First-principles data

Formula  Space group  Case  expt.  Theory  Remark  Result
orthorhombic Ca2HgAs2  Cmc2_1, no. 36  -  -  HSE06  -  volume per atom 25.5 Å³ per atom
orthorhombic Hf3N4  Cmmm, no. 65  -  Hf3N4 (cubic (c-Hf3N4), I-43d): density = 13.06 g/cm³  PBE  -  calculated density 10.65 g/cm³; formation energy ΔE_cp relative to the most competing phases 177 meV/atom; crystal binding energy relative to isolated atoms 7.17 eV/atom; electronic DOS g(E_F) 0.21 per eV per atom
tetragonal Mn2CrO6  P4_2/mnm, no. 136  -  -  r²SCAN  -  heat of formation -2.05 eV/atom
cubic KMnF3  -  transition: Néel  -  r2SCAN+U fit to orders, mean field  -  mean-field Néel temperature T_N from energy mapping 123 K
monoclinic Cu2Co2SnS5  C2, no. 5  -  -  r²SCAN  -  net magnetic moment μ 0.00 μB/atom
La2MnAlO6  Pmc21  -  -  r2SCAN+U  the magnetic order is undecided  net magnetic moment μ 0.40 μB/atom
monoclinic FeBrF  C2/m, no. 12  -  -  r2SCAN+rVV10  -  volume per atom 18.5 Å³ per atom
cubic Rh3Zn5  Im-3m, no. 229  -  -  r2SCAN+rVV10  -  shear modulus μ 71 GPa; modulus of elasticity in tension 189 GPa
tetragonal La2Co2PdP4  P-4m2, no. 115  -  -  r²SCAN  -  heat of formation -1.05 eV/atom
monoclinic RbBi  P2_1/c, no. 14  -  -  HSE06  -  calculated bandgap energy 0.83 eV
NaAgF3  C2/c  -  -  r²SCAN  -  net magnetic moment μ 0.00 μB/atom
geikielite (MgTiO3)  R-3, no. 148  -  -  r²SCAN  -  net magnetic moment μ 0.00 μB/atom
corundum-type In2S3  -  -  In2S3 (I41/amd): band gap = 2.12 eV (powder, optical characterisation)  HSE06  -  calculated bandgap energy 1.39 eV
tetragonal Rb3Mg2Cl2F9  I4/mmm, no. 139  -  -  r2SCAN+rVV10  -  volume per atom 15.5 Å³ per atom
cubic SrCaFeH6  F-43m, no. 216  -  -  PBE  -  calculated density 3.31 g/cm³; formation energy ΔE_cp relative to the most competing phases 12 meV/atom; crystal binding energy relative to isolated atoms 2.97 eV/atom
tetragonal LaIr2B2C  I4/mmm, no. 139  -  -  r²SCAN  -  calculated density 11.74 g/cm³; formation energy ΔE_cp relative to the most competing phases 68 meV/atom; crystal binding energy relative to isolated atoms 7.00 eV/atom; electronic DOS g(E_F) 0.37 per eV per atom